DFT results

Experimentally, HgS (F-43m) has a volume of 25.05 Å³/atom (diffraction). rock-salt HgS in Fm-3m, cubic was studied in PBE, where its volume equals 21.7 Å³/atom.
Experimentally, unstrained AlN (2H, P63mc) has a band gap of 6.2 eV (direct). Within WC, wurtzite AlN in P63mc (+2.4% uniaxial strain along [0001]) is found to have a theoretical smallest direct gap of 4.086 eV.
As measured, unstrained Fe4LaP12 (Im-3) has a volume of 14.13 Å³/atom (diffraction). filled skutterudite Fe₄LaP₁₂ (ε_[111] = -2.4%, uniaxial) was studied in PBE, where its volume equals 14.0 Å³/atom.
Within PET-OMat-S (machine-learned potential), monoclinic GeNiPdSi in Pm, monoclinic is found to have a volume of 14.3 Å³/atom.
Within PBEsol, CoFeTiO5 in Cm is found to have a formation energy of -1.83 eV/atom.
In the lab, S2W (P63/mmc) shows a highest zone-centre phonon of 438 cm⁻¹ (at 300 K, by infrared reflectance, on a pressed pellet). 3R-S₂W ([1-100]–[0001] shear strain: +1.2%) was studied in GFN1-xTB (tight binding) (remark: without LO-TO splitting), where its highest zone-center phonon equals 445 cm-1.
Within r2SCAN, TaReS2Se2 in P3m1 (remark: doubtful: it includes the strain energy of another functional's geometry) is found to have a formation energy of -0.67 eV/atom.
When unstrained O3W (P21/c) is measured, the electron mass is 0.9 m_e (298 K, approximate value). cubic O₃W (-3% [110] uniaxial strain, lateral dimensions fixed) was studied in vdW-DF-C09 (remark: doubtful), where its electron effective mass equals 0.22 m_e.